Computed values

- magnetite (Fe3O4): DFT (PBEsol) (remark: without LO-TO splitting) ω_max(Γ) 624 cm^-1 [experimental value: highest zone-centre phonon 668 cm⁻¹ (magnetite, single crystal, A1g, highest of the Raman-active modes, polarized Raman)]
- anglesite (PbSO4): BEEF-vdW volume per atom 14.2 Å³/atom
- N2 O6 Sr1 (Pa-3, #205): r2SCAN0 elastic stiffness c33 48.1 GPa, elastic stiffness c44 19.0 GPa, elastic stiffness c66 19.0 GPa [experimental value: C44 14.6 GPa (single crystal, 293 K, ultrasonic)]
- C15 HfV2 (Fd-3m, #227): vdW-DF-cx bulk modulus 155 GPa [experimental value: bulk modulus 117 GPa (sound velocity)]
- spinel MnV2O4: BLYP spin contribution to the Mn magnetic moment 3.75 μB, spin contribution to the V magnetic moment 1.41 μB [experimental value: ordered moment 4.2 μB (for Mn, roughly, at 5 K, by neutron diffraction, on a powder), ordered moment 1.3 μB (for V, roughly, at 5 K, by neutron diffraction, on a powder)]
- α-K2Hg3Sn2S8: PBE+D3 unit-cell parameter a 19.607 Å, b 9.915 Å, unit cell dimension c 8.392 Å [experimental value: a = 19.563, b = 9.853, c = 8.467 Å (single crystal, single-crystal X-ray diffraction, on the paper's own axes)]
- HfPtSn (F-43m): r2SCAN meta-GGA energy of cohesion 6.19 eV per atom
- Bi2 O2 Se1 (I4/mmm, #139), r2SCAN-optimized structure: HSE06 hybrid DFT theoretical minimum direct band gap 2.13 eV
- rhombohedral CsGeCl3 (R3m): rev-vdW-DF2 unit-cell parameter a 7.572 Å, unit cell dimension c 9.379 Å
- LaAuSb2 (P4/nmm): r2SCANh enthalpy of formation -0.91 eV per atom
- rocksalt RbI (Fm-3m, #225): LAK shear modulus of a randomly oriented polycrystal 6.18 GPa, aggregate Young's modulus 16.1 GPa, isotropic transverse contraction ratio 0.303, elastic stiffness c11 34.3 GPa, elastic stiffness c12 3.3 GPa, elastic stiffness c13 3.3 GPa [experimental value: shear modulus 4.9 GPa (polycrystal, 298 K), Young's modulus 13.04 GPa (NaCl structure, polycrystal, 298 K, Voigt-Reuss-Hill average of single-crystal constants, from single-crystal elastic constants), Poisson's ratio 0.298 (rock salt, 300 K, Hill average of measured single-crystal constants, ultrasonic pulse), C11 25.8 GPa (295 K), C12 3.776 GPa (300 K)]
- MnAl2O4 spinel: rev-vdW-DF2 volume per atom 10.0 Å³/atom
- Cu1 La3 O2 S3 (Pnma, #62): r2SCAN+D3 unit-cell parameter a 14.004 Å, b 3.919 Å, unit cell dimension c 12.479 Å [experimental value: a = 14.032, b = 3.934, c = 12.521 Å (diffraction, on the paper's own axes)]
- PtCu3 (Pm-3m): r2SCAN+D3 volume per atom 12.2 Å³/atom
- orthorhombic BaBr2: LAK enthalpy of formation -2.53 eV per atom [experimental value: formation enthalpy -757.2 kJ/mol, or -2.616 eV/atom (quoted from a thermochemical compilation)]
- monoclinic ZrO2: rVV10 enthalpy of formation -3.65 eV per atom [experimental value: formation enthalpy -1100.6 kJ/mol, or -3.8023 eV/atom (monoclinic, 298 K)]
- Mg3(BO3)2 (Pnnm): B3LYP (remark: of the electrons alone, at long wavelengths) real part of the refractive index 1.64, birefringence Δn 0.0252 [experimental value: refractive index 1.6537 (at 589 nm, middle principal value, 298 K)]
- Cu1 Ge1 La3 Se7 (P63, #173): DFT (PBE) enthalpy of formation -1.42 eV per atom
- rocksalt PbSe: PBE0 shear modulus of a randomly oriented polycrystal 30.3 GPa, aggregate Young's modulus 76.2 GPa, isotropic transverse contraction ratio 0.257, elastic stiffness c11 129 GPa, elastic stiffness c12 13.7 GPa, elastic stiffness c13 13.7 GPa [experimental value: shear modulus 25.4 GPa, Young's modulus 64.8 GPa, Poisson's ratio 0.29 (300 K, ultrasonic pulse-echo), C11 123.7 GPa (rock salt, 298 K), C12 19.3 GPa (rock salt, 298 K)]
- rock-salt EuS (Fm-3m): vdW-DF3-opt2 bulk modulus 59 GPa [experimental value: bulk modulus 60 GPa]
- Tl3CuNb2Se12 (P21/c): vdW-DF2 enthalpy of formation -0.47 eV per atom
- post-perovskite CaPtO3: vdW-DF2 enthalpy of formation -1.90 eV per atom
- CsMnBr3 (P63/mmc): r2SCAN meta-GGA theoretical minimum direct band gap 3.29 eV
- Se5 Th2 (Pbcn, #60): HSE06 hybrid DFT enthalpy of formation -1.74 eV per atom